Q: What does hybrid DFT (HSE06) give for CaCF (C2/m)?
A: The computed lowest direct bandgap is 5.21 eV and the computed Eg (with SOC) is 5.07 eV.

Task: estimate the hybrid DFT (HSE06) result for CsKLiH₃ (P2₁/m).
Answer: computed lowest direct bandgap 4.01 eV and computed Eg (with SOC) 3.90 eV

Q: What does hybrid DFT (HSE06) give for h-MnInO₃ (P6₃cm)?
A: The computed lowest direct bandgap is 2.47 eV.

Task: estimate the r²SCAN+U result for Li₂CrP₂O₇ (P2₁).
Answer: computed lowest direct bandgap 2.55 eV

Task: estimate the hybrid DFT (HSE06) result for Cu(OH)Cl (P21/c).
Answer: computed lowest direct bandgap 3.33 eV

Task: estimate the hybrid DFT (HSE06) result for Ba₂PmPaS₆ (P2₁/c) (remark: 4f levels left out).
Answer: computed lowest direct bandgap 3.16 eV, computed Eg (with SOC) 2.91 eV and computed minimum direct band gap with spin-orbit coupling 2.92 eV

Q: What does hybrid DFT (HSE06) give for LaNpO₄(OH)₂ (P-1)?
A: The computed lowest direct bandgap is 3.30 eV, the computed Eg (with SOC) is 2.93 eV and the computed minimum direct band gap with spin-orbit coupling is 3.02 eV.

Task: estimate the GW (G0W0 from r²SCAN) result for ZnInGaO₄ (R3m).
Answer: computed lowest direct bandgap 3.48 eV, Z_VBM 0.77, QP renormalization factor Z_CBM 0.84, computed Eg (with SOC) 3.45 eV and computed minimum direct band gap with spin-orbit coupling 3.45 eV
Measurements on ZnInGaO4 (R-3m) find a band gap of 3.27 eV (powder, optical gap).

Task: estimate the hybrid DFT (HSE06) result for TlHg₂MoF₆ (Immm).
Answer: computed lowest direct bandgap 1.74 eV

Task: estimate the hybrid DFT (HSE06) result for C₂₂H₂₄La₂O₁₆ (P-1).
Answer: computed lowest direct bandgap 4.73 eV and computed Eg (with SOC) 4.63 eV

Q: What does DFT (r2SCAN) give for Cs₂Ba(SeO₃)₂ (R-3m)?
A: The computed lowest direct bandgap is 4.67 eV.

Task: estimate the GW (G0W0 from r²SCAN) result for ordered BeGeAs₁.₅P₀.₅ (C2).
Answer: computed lowest direct bandgap 1.89 eV, Z_VBM 0.78, QP renormalization factor Z_CBM 0.80, computed Eg (with SOC) 1.45 eV and computed minimum direct band gap with spin-orbit coupling 1.83 eV

Task: estimate the r²SCAN+U result for CsRa₂Cr₂F₁₁ (I4/mmm).
Answer: computed lowest direct bandgap 4.13 eV and computed Eg (with SOC) 4.08 eV

Q: What does GW (G0W0 from r²SCAN) give for Ba₂Sc₂O₅ (Pbam)?
A: The computed lowest direct bandgap is 4.72 eV, the Z_VBM is 0.75, the QP renormalization factor Z_CBM is 0.82, the computed Eg (with SOC) is 4.59 eV and the computed minimum direct band gap with spin-orbit coupling is 4.72 eV.

Task: estimate the hybrid DFT (HSE06) result for Rb₄BiF (Cmcm).
Answer: computed lowest direct bandgap 0.70 eV, computed Eg (with SOC) 0.32 eV and computed minimum direct band gap with spin-orbit coupling 0.32 eV

Task: estimate the DFT (r2SCAN) result for BaAu₂O₄ (I4₁/a).
Answer: computed lowest direct bandgap 1.89 eV and computed Eg (with SOC) 1.75 eV

Q: What does hybrid DFT (HSE06) give for Mo₂OCl₈ (C2/m)?
A: The computed lowest direct bandgap is 1.10 eV.

Q: What does hybrid DFT (HSE06) give for K₄Ag₃O₆ (C2/m)?
A: The computed lowest direct bandgap is 1.04 eV.

Task: estimate the hybrid DFT (HSE06) result for Rb₃AmO₄ (P2/c).
Answer: computed lowest direct bandgap 2.21 eV

Q: What does hybrid DFT (HSE06) give for orthorhombic CaGe₂O₅?
A: The computed lowest direct bandgap is 4.88 eV and the computed Eg (with SOC) is 4.88 eV.

Task: estimate the r²SCAN+U+rVV10 result for TlTiSn₂Cl₈ (P-1).
Answer: computed lowest direct bandgap 1.77 eV and computed Eg (with SOC) 1.76 eV

Task: estimate the hybrid DFT (HSE06) result for Li₃Ce₂AgS₆ (C2/m).
Answer: computed lowest direct bandgap 1.14 eV, computed Eg (with SOC) 1.02 eV and computed minimum direct band gap with spin-orbit coupling 1.02 eV

Task: estimate the hybrid DFT (HSE06) result for MgNiCo₃O₈ (R-3m).
Answer: computed lowest direct bandgap 2.45 eV

Q: What does DFT (r2SCAN) give for rhabdophane-type LaPO₄?
A: The computed lowest direct bandgap is 5.61 eV.
As measured, LaPO4 (P21/c) has a band gap of 8.7 eV.

Task: estimate the hybrid DFT (HSE06) result for NaSbBr₄ (C2).
Answer: computed lowest direct bandgap 3.07 eV, computed Eg (with SOC) 2.76 eV and computed minimum direct band gap with spin-orbit coupling 2.92 eV

Q: What does hybrid DFT (HSE06) give for Cu7V6O19 (P-1)?
A: The computed lowest direct bandgap is 1.69 eV.

Q: What does r²SCAN+rVV10 give for CrSbSe₃ (P2₁/m)?
A: The computed lowest direct bandgap is 0.35 eV and the computed Eg (with SOC) is 0.11 eV.
Experimentally, CrSbSe3 (Pnma) has a band gap of 0.7 eV (polycrystal, resistivity against temperature).

Task: estimate the hybrid DFT (HSE06) result for La₃AuO₆ (P2/m).
Answer: computed lowest direct bandgap 3.38 eV, computed Eg (with SOC) 3.39 eV and computed minimum direct band gap with spin-orbit coupling 3.41 eV

Q: What does r²SCAN+rVV10 give for ZnSeBr (P2/m)?
A: The computed lowest direct bandgap is 1.94 eV.

Task: estimate the hybrid DFT (HSE06) result for TiV2Cl6 (C2/m).
Answer: computed lowest direct bandgap 2.86 eV

Q: What does hybrid DFT (HSE06) give for Na₂In(CO₃)(PO₄) (P2₁/m)?
A: The computed lowest direct bandgap is 4.91 eV and the computed Eg (with SOC) is 4.92 eV.

Q: What does hybrid DFT (HSE06) give for K2NHS2O6 (C2/c)?
A: The computed lowest direct bandgap is 7.26 eV and the computed Eg (with SOC) is 7.16 eV.